Task: estimate the PBEsol result for CoKF₃ (P4/mmm) (at 3 GPa).
Answer: volume 12.7 Å³/atom
As measured, CoKF3 (Pm-3m) at ambient pressure has a volume of 13.49 Å³/atom (diffraction).

Task: estimate the PET-OMat-S (machine-learned potential) result for CdZnW2O8 (P2) (+1.5% biaxial strain in the (010) plane).
Answer: volume 12.6 Å³/atom